First-principles data

Compound, Symmetry, Case, experimental value, Functional, Mean atomic volume [Å³/atom]
KLiCu2Br4, I222, -0.5% uniaxial strain parallel to [010], -, HISS, 28.5
2H-SiC, -, -, volume = 10.34 Å³/atom (diffraction), r²SCAN+rVV10, 10.3
BaBi2Te4, R-3m, -, -, LDA, 34.9
AlB2-type ZrB2, -, +1% (10-10) biaxial strain, unstrained ZrB2 (P6/mmm): volume = 10.18 Å³/atom (diffraction), vdW-DF-cx, 10.4
alpha-GeSe, Pnma, -, volume = 22.57 Å³/atom (diffraction), LDA, 21.8
AgInTeSe, P1, -, -, LDA, 23.5
ZrS2, R-3m, +1% (0001) biaxial strain, -, LDA, 21.6
wurtzite CdTe, -, -, CdTe (F-43m): volume = 34.01 Å³/atom (diffraction), LDA, 33.1
Zr2Ta2C3Si, Imm2, -, -, r2SCAN, 13.5
Pt7Ni2, P-31m, at 2.5 GPa, -, MEAM (force field), 14.1
BaRhAg2, R-3m, -, -, BEEF-vdW, 26.5
PdTeSe, P3m1, -, -, OFR2, 21.7